orthorhombic In4TeS (Amm2); DFT (PBEsol); density of states within about 0.4 eV of the Fermi energy 0.361 states/eV per atom
tetragonal BaSrCd2Sb4 (P4mm), SL with (m, n) = (3, 3); PET-OMAD-S (machine-learned potential); average volume per atom 30 Å³ per atom
orthorhombic In4SeS (Amm2); HSE06 hybrid DFT; density of states within about 0.4 eV of the Fermi energy 0.203 states/eV per atom
monoclinic CrWB8 (P2/m), SL with (m, n) = (1, 1); PET-OMat-S (machine-learned potential); isotropic shear modulus μ (Hill approximation) 218.3 GPa; Young's modulus (Voigt–Reuss–Hill average) 514.1 GPa; highest Γ-point phonon frequency of the simulation cell 938.8 cm-1; Hill-averaged Poisson ratio 0.177; polycrystalline longitudinal elastic wave velocity vl 9.153 km/s; aggregate shear-wave velocity VS 5.731 km/s
HfTiAg2 (P21/m), 2 + 2 superlattice; DFT (PBEsol); average volume per atom 18 Å³ per atom
Mg2Si (Fm-3m); DFT (PBEsol); bulk modulus 57 GPa [experiment: bulk modulus 55 GPa]
monoclinic Hg2Mg4S2Te3Se (Cm); TASK; reciprocal of the direction-averaged inverse hole effective mass 0.327 m₀
Cu2AlGaO4 (P2/c), 2 + 2 superlattice; DFT (PBEsol); average volume per atom 10 Å³ per atom
monoclinic Sr2CeZrN4 (P2/m), SL with (m, n) = (1, 1); HSE06 hybrid DFT; average volume per atom 16 Å³ per atom
monoclinic In2Ga2AsPSb2 (P2), SL with (m, n) = (1, 1); DFT (PBEsol); isotropic shear modulus μ (Hill approximation) 27.90 GPa; Young's modulus (Voigt–Reuss–Hill average) 71.62 GPa; highest Γ-point phonon frequency of the simulation cell 292.3 cm-1; Hill-averaged Poisson ratio 0.283; HV (empirical estimate) 4.213 GPa; polycrystalline longitudinal elastic wave velocity vl 4.135 km/s
tetragonal Mo2IrCo (P4/mmm); r2SCAN meta-GGA; cell parameter a 3.797 Å; lattice parameter c 3.836 Å; density 13.30 g/cm3; mean nearest-neighbour (NN) spacing 2.685 Å; average distance from Mo to its 12 nearest neighbors 2.694 Å
tetragonal NbPt3 (I4/mmm); HSE06 hybrid DFT; average volume per atom 15 Å³ per atom [experiment: NbPt3 (P21/m): volume 15.35 Å³/atom (diffraction)]
tetragonal Mn2C (I4/mcm); MS-PBEl; total magnetic moment per atom 0.7 Bohr magnetons per atom
trigonal ScAlTe2 (P-3m1), SL with (m, n) = (4, 4); HSE06 hybrid DFT; density of states within about 0.4 eV of the Fermi energy 0.367 states/eV per atom
orthorhombic HfZr2N (Cmc2_1); DFT (PBEsol); formation energy -1.0 eV atom⁻¹
rhombohedral BaLa2Fe (R3m); PBEsol+DMFT; calculated band-gap energy 0.0 eV
hexagonal YSiGe (P6/mmm), SL with (m, n) = (2, 2); HSE12s; calculated band-gap energy 0.0 eV
LaCl2I (P21/m); SCAN+rVV10 (remark: doubtful: it includes the strain energy of another functional's geometry); formation energy -2.6 eV atom⁻¹
purple plague (AuAl2) (Fm-3m); vdW-DF3-opt2; density of states within about 0.4 eV of the Fermi energy 0.303 states/eV per atom
tetragonal VCuAl (P4/nmm); r2SCAN meta-GGA; average volume per atom 13 Å³ per atom
monoclinic TiNbPt2Si2 (P2_1/c), SL with (m, n) = (2, 2); PET-OMat-S (machine-learned potential); bulk modulus 202 GPa
hexagonal TiAlB4 (P6/mmm), SL with (m, n) = (1, 1); AM05; formation energy -0.5 eV atom⁻¹
MgCdScN (P2/m), 3 + 3 superlattice; DFT (PBEsol); average volume per atom 18 Å³ per atom
Pt4CoNi (P4/nmm); optB88-vdW+SOC; total magnetic moment per atom 0.6 Bohr magnetons per atom